Simulation summary

Task: estimate the DFT-r2SCAN result for chalcopyrite BeSiN2 (I-42d).
Answer: modulus of rigidity 188 GPa and Young modulus 447 GPa

Q: What does r2SCAN+U give for Ca2 Fe2 O5 (#164)?
A: The E_f is -2.38 eV/atom.
When Ca2 Fe2 O5 (Pnma) is measured, the formation enthalpy is -2130.1 kJ/mol (298 K).

Q: What does DFT-r2SCAN give for a (010)-oriented surface of Sb1 Zr1 (#63)?
A: The surface energy γ is 0.64 J/m2.

Task: estimate the DFT-r2SCAN result for Cu2 Fe1 S3 (#9).
Answer: modulus of rigidity 21 GPa and Young modulus 59 GPa

Task: estimate the DFT-r2SCAN result for ε-Fe5Al8.
Answer: modulus of rigidity 55 GPa and Young modulus 144 GPa

Q: What does r2SCAN+U give for ordered W0.5Mo0.5O3 (#143)?
A: The volumetric mass density is 5.42 g/cm³ and the energy relative to competing phases is 14 meV atom⁻¹.

Q: What does DFT-r2SCAN give for Al2 Fe3 Hf1 (#164)?
A: The volume per atom is 13.8 Å3/atom.

Task: estimate the DFT-r2SCAN result for BiW2O7 (P2/c).
Answer: modulus of rigidity 74 GPa and Young modulus 178 GPa

Task: estimate the DFT-r2SCAN result for a (11-21)-oriented surface of Ac2 Cu1 Ga3 (#191).
Answer: surface energy γ 1.02 J/m2

Q: What does DFT-r2SCAN give for La3 S4 Se3 Ta1 (#173)?
A: The E_f is -1.97 eV/atom.

Task: estimate the r2SCAN+U result for a (011)-oriented surface of olivine LiMnPO4.
Answer: surface energy γ 0.88 J/m2

Q: What does DFT-r2SCAN give for N20 Ti19 (#87)?
A: The magnetic moment is 0.00 μ_B/atom.

Task: estimate the r2SCAN+rVV10 result for Au2 Cs2 Cu1 (#64).
Answer: modulus of rigidity 13 GPa and Young modulus 34 GPa

Q: What does DFT-HSE06 give for Ba1 Hf1 O8 V2 (#12)?
A: The calculated band gap is 4.67 eV.

Task: estimate the DFT-r2SCAN result for Al1 Mg3 Ni2 (#227).
Answer: modulus of rigidity 58 GPa and Young modulus 141 GPa

Q: What does DFT-HSE06 give for SrIr4In2Ge4 (I-42m)?
A: The calculated Eg^dir is 0.96 eV, the calculated band gap with SOC is 0.42 eV, the volumetric mass density is 10.89 g/cm³ and the energy relative to competing phases is -50 meV atom⁻¹.
Measurements on it find a band gap of 0.25 eV (optical).

Q: What does r2SCAN+rVV10 give for K2Zn13Te14 (P-4m2)?
A: The calculated band gap is 1.54 eV.

Q: What does HSEsol give for Ag1 S24 Sc23 Te12 (#25)?
A: The calculated band gap is 0.00 eV.

Task: estimate the DFT-r2SCAN result for ordered Ni4Ga0.5Al0.5 (#166).
Answer: energy by which FM order is favored over the best competing order 5 meV per magnetic atom

Task: estimate the DFT-r2SCAN result for Ni3 Sn1 (#194).
Answer: volume per atom 12.5 Å3/atom
Experiment gives Ni3 Sn1 (P63/mmc) a volume of 12.89 Å³/atom (diffraction).

Task: estimate the DFT-HSE06 result for Cu1 Li1 Te2 Zn1 (#115) (non-spin-polarized).
Answer: E_f -0.51 eV/atom

Q: What does r2SCAN+U give for a (101)-oriented surface of Co6 H5 O12 (#11) (on: anion)?
A: The H adsorption energy at an anion site is -2.01 eV.

Task: estimate the DFT-r2SCAN result for a (201)-oriented surface of O12 W3 Y2 (#198).
Answer: surface energy γ 0.62 J/m2

Q: What does r2SCAN+rVV10 give for C3 Si1 (#122)?
A: The bulk modulus B0 is 303 GPa.

Q: What does DFT-r2SCAN give for Ga1 H1 Ni16 Si31 (#8) (non-spin-polarized)?
A: The E_f is -0.31 eV/atom.

Q: What does DFT-PBEsol give for As1 Mo13 Ta1 (#129)?
A: The calculated band gap is 0.00 eV.

Q: What does DFT-r2SCAN give for a (0001)-oriented surface of Au1 Pd1 Pt1 (#164) (slab: large)?
A: The adsorption energy E_ads of O at the r2SCAN level is 2.91 eV, the E_ads of OOH (r2SCAN) is 4.67 eV and the ΔE(O*) − ΔE(OOH*) computed with r2SCAN is -1.76 eV.

Q: What does r2SCAN+rVV10 give for La1 Ni3 (#51)?
A: The volumetric mass density is 8.31 g/cm³, the atomisation energy per atom is 4.95 eV/atom and the density of states at the Fermi energy is 0.766 per eV per atom.

Task: estimate the r2SCAN+rVV10 result for CsTi3SnBi3 (R-3m).
Answer: volumetric mass density 7.59 g/cm³, energy relative to competing phases 11 meV atom⁻¹, atomisation energy per atom 3.74 eV/atom and density of states at the Fermi energy 0.49 per eV per atom

Task: estimate the DFT-r2SCAN result for Ni1 Sb1 Zn1 (#62).
Answer: E_f -0.13 eV/atom

Q: What does DFT-r2SCAN give for 3R-AgFeO2?
A: The volume per atom is 12.4 Å3/atom.
In experiments on it, the volume is 12.39 Å³/atom (diffraction).

Q: What does DFT-r2SCAN give for ordered In0.5Ga0.5Sb (#122)?
A: The volume per atom is 31.8 Å3/atom.